{"compound": "TlLuBi2O4I2", "space_group": "P4/mmm", "method": "r²SCAN+rVV10", "compression modulus [GPa]": 61}
{"compound": "RbBaGaThTe5", "space_group": "Cmc2_1", "method": "HSE06, on r²SCAN+rVV10's cells", "HSE06 band gap pressure coefficient [meV per GPa]": -30, "HSE06 bandgap deformation potential dE_g/dlnV [eV]": 0.65}
{"compound": "barium calcium beryllium nitride (BaCaBe4N4)", "space_group": "P4/mcc", "method": "r²SCAN+rVV10", "compression modulus [GPa]": 111}
{"compound": "thorium iron phosphide (Th2FeP2)", "space_group": "P6_3/mmc", "method": "r²SCAN+rVV10", "remark": "the magnetic order is undecided", "largest local moment [μ_B]": 1.98, "magnetic polarization J [T]": 0.16, "absolute value of the spin polarization at EF [%]": 35, "energy change from FM to the most stable non-FM ordering [meV per magnetic atom]": 2.6}
{"compound": "KMn4NCl6", "space_group": "F-43m", "method": "a learned potential", "energy of the lowest competing structure found in a search relative to this crystal (both relaxed with a machine-learning potential, not DFT) [meV/atom]": -32}
{"compound": "potassium lithium arsenide (KLi2As)", "space_group": "Pmmn", "method": "hybrid DFT (HSE06)", "calculated minimum direct band gap [eV]": 1.38}
{"compound": "potassium copper oxide (K4CuO4)", "space_group": "C2/m", "method": "DFT (r2SCAN)", "calculated density [g cm⁻³]": 2.96, "cohesive energy of the solid [eV atom⁻¹]": 3.24}
{"compound": "PaOF3", "space_group": "R-3c", "method": "DFT (r2SCAN)", "V/N [A^3/atom]": 13}
{"compound": "thallium indium iodide (TlInI2)", "space_group": "Amm2", "method": "a fit to the RPA's screening (on r²SCAN's bands)", "screening wave vector [Å⁻¹]": 1.13}
{"compound": "NaSr4N2I3", "space_group": "P-6m2", "method": "DFT (r2SCAN)", "calculated density [g cm⁻³]": 4.63, "cohesive energy of the solid [eV atom⁻¹]": 3.47}
{"compound": "RaGe3", "space_group": "R-3m", "method": "DFT (r2SCAN)", "calculated density [g cm⁻³]": 6.58, "energy relative to the most stable decomposition products [meV/atom]": 112, "cohesive energy of the solid [eV atom⁻¹]": 3.58, "Fermi-level density of states [per eV per atom]": 0.07}
{"compound": "cobalt iron fluoride (Co3Fe2F15)", "space_group": "C2/c", "method": "r²SCAN+U", "formation energy from the elements [eV atom⁻¹]": -2.3}
{"compound": "sodium zinc arsenide (NaZnAs)", "space_group": "P4/nmm", "method": "hybrid DFT (HSE06)", "calculated bandgap energy [eV]": 1.1}
{"compound": "rock-salt barium monoselenide", "space_group": "Fm-3m", "lab value": "volume = 35.94 Å³/atom (diffraction)", "method": "a learned potential, at 300 K with vibrations, on a structure that the potential relaxed and DFT didn't", "MLIP atomic volume at 300 K with phonon contributions [A^3/atom]": 35.87}
{"compound": "BaNiO2", "space_group": "I212121", "method": "r²SCAN+U", "net magnetic moment μ [Bohr magnetons per atom]": 0.0}
{"compound": "barium calcium carbonate", "space_group": "C2", "method": "hybrid DFT (HSE06)", "calculated bandgap energy [eV]": 6.5}
{"compound": "β-cuprous iodide", "space_group": "P-3m1", "lab value": "CuI (γ, F-43m): band gap = 3.1 eV (direct)", "method": "hybrid DFT (HSE06)", "calculated minimum direct band gap [eV]": 2.90}
{"compound": "NaMnO4", "space_group": "P3121", "method": "DFT (PBE)", "net magnetic moment μ [Bohr magnetons per atom]": 0.0}
{"compound": "NbMn2Ge2", "space_group": "I4/mmm", "method": "DFT (r2SCAN)", "calculated density [g cm⁻³]": 7.70, "energy relative to the most stable decomposition products [meV/atom]": 205, "cohesive energy of the solid [eV atom⁻¹]": 4.24, "Fermi-level density of states [per eV per atom]": 0.58}
{"compound": "iron aluminum oxide (FeAl3O6)", "space_group": "R3", "method": "r²SCAN+U", "r2SCAN+U thermal pressure coefficient at 300 K [MPa/K]": 4.25}
{"compound": "MnCrO4", "space_group": "Pca21", "method": "r²SCAN+U", "energy change from FM to the most stable non-FM ordering [meV per magnetic atom]": 16}
{"compound": "magnesium niobium nitride (Mg2NbN3)", "space_group": "P-3m1", "method": "DFT (r2SCAN)", "V/N [A^3/atom]": 11}
{"compound": "europous carbonate", "space_group": "P2_1/m", "method": "r²SCAN+rVV10", "V/N [A^3/atom]": 13}
{"compound": "tantalum vanadium boride (Ta4VB4)", "space_group": "Cmmm", "method": "DFT (PBE)", "calculated density [g cm⁻³]": 13.03, "energy relative to the most stable decomposition products [meV/atom]": 39, "cohesive energy of the solid [eV atom⁻¹]": 7.74, "Fermi-level density of states [per eV per atom]": 0.26}